Calculated properties

We ran DSH on BiN9 (R-3) and found that its computed bandgap energy is 4.67 eV.
We ran r²SCAN on NpAsS (P4/nmm) (+1% equibiaxial strain in (001)) and found that its computed bandgap energy is 0.00 eV.
When Zr4TiMg5 (P4/mmm) (+1% biaxial strain in the (001) plane) is calculated with HSE06, the computed bandgap energy is 0.00 eV.
We ran WC on AlFeRu2 (Fm-3m) (up-up-down-down spin configuration) and found that its computed bandgap energy is 0.00 eV.
When A15 AuTa3 (-2% equibiaxial strain in (111)) is calculated with GGA-PBEsol, the computed bandgap energy is 0.00 eV. In the lab, unstrained AuTa3 (A15, Pm-3n) shows a band gap of 0 eV (a metal, no gap).
When Zn2CoY3 (P4/mmm) (P = 3 GPa) is calculated with PBEsol+DMFT, the computed bandgap energy is 0.00 eV.
When ordered PbZnSe1.5Te0.5 (C2) is calculated with LDA, the computed bandgap energy is 0.66 eV.
When CuTa (P2_1/m) (at the lattice parameters of TaRh) is calculated with HSE06, the computed bandgap energy is 0.00 eV.
When AlBaAsPO8 (P3m1) is calculated with HSE06, the computed bandgap energy is 0.00 eV.
When C7Si (P-4m2) is calculated with HSE06, the computed bandgap energy is 2.49 eV.
We ran r²SCAN+rVV10 on β-HgI2 and found that its computed bandgap energy is 2.18 eV. When it is measured, the band gap is 2.39 eV (β).
We ran r²SCAN on ordered Sn0.5Ge0.5InP2 (Fmm2) (-1.5% equibiaxial strain in (001)) and found that its computed bandgap energy is 0.00 eV.
We ran PBE0 on InAs (Pa-3) and found that its computed bandgap energy is 0.67 eV. Experiment gives InAs (F-43m) a band gap of 0.36 eV.
When TaGe2 (Pnma) (at the lattice parameters of MoGe2) is calculated with r²SCAN, the computed bandgap energy is 0.00 eV. Experimentally, unstrained TaGe2 (phase not stated) has a band gap of 0 eV (metallic, no gap).
We ran LDA on ordered GaSe0.75S0.25 (P6_3mc) (P = 1.5 GPa) and found that its computed bandgap energy is 0.92 eV.
When HfAg2Rb2S4 (C222) is calculated with rMS-RPBEl, the computed bandgap energy is 2.16 eV.
We ran HSE06 on zircon-type VScO4 (+2% equibiaxial strain in (001)) and found that its computed bandgap energy is 4.28 eV. Experimentally, unstrained VScO4 (I41/amd) has an optical gap of 3.49 eV (77 K, lowest band of the luminescence excitation spectrum).
We ran HSE06 on ordered Mg0.2Cd0.4Zn0.4O (C222_1) and found that its computed bandgap energy is 2.03 eV.
We ran MS0 on Fe9O10 (P-1) (remark: not the ground state; doubtful: so small a gap may close between the k-points) and found that its computed bandgap energy is 0.02 eV.
We ran HSE06 on CuInTlCl2Br2 (Cmcm) and found that its computed bandgap energy is 0.00 eV.
When Li2GeBr4 (I4/mmm) is calculated with LDA, the computed bandgap energy is 1.09 eV.
We ran r²SCAN on Al2CdO4 (Imma) (at the lattice parameters of CdFe2O4) and found that its computed bandgap energy is 2.31 eV.
We ran TPSSh on La2GeBr2 (P-3m1) (+2.25% shear, axes [1-100] and [11-20]) and found that its computed bandgap energy is 0.66 eV.
When BiBaAsO6 (P312) is calculated with r²SCAN, the computed bandgap energy is 2.14 eV.
When GaInZnSe3Te (P1) (uniaxial strain ∥ [100]: -1.2%) is calculated with revM06, the computed bandgap energy is 3.42 eV.
We ran GGA-PBEsol on TaTi5 (Amm2) and found that its computed bandgap energy is 0.00 eV.
When quaternary Heusler CoFeCrGe (-0.8% equibiaxial strain in (001)) is calculated with LDA, the computed bandgap energy is 0.00 eV.
We ran r²SCAN on IrPd2 (I4/mmm) (at 12 GPa) and found that its computed bandgap energy is 0.00 eV.
We ran LDA on BiCu2In2Sb (P-4m2) (P = 1 GPa) and found that its computed bandgap energy is 0.00 eV.
When Ru4Pt5Rh (P4/mmm) (at the lattice parameters of RhPt5Cu4) is calculated with GGA-PBEsol, the computed bandgap energy is 0.00 eV.
We ran N12 on InGa3P2Sb2 (Cmm2) (+1.5% uniaxial strain along [100]) (remark: doubtful: the gap is so narrow that the bands may be crossed or inverted) and found that its computed bandgap energy is 0.07 eV.
We ran HSE06+D3(BJ) on ZnYPTe (R-3m) and found that its computed bandgap energy is 0.59 eV.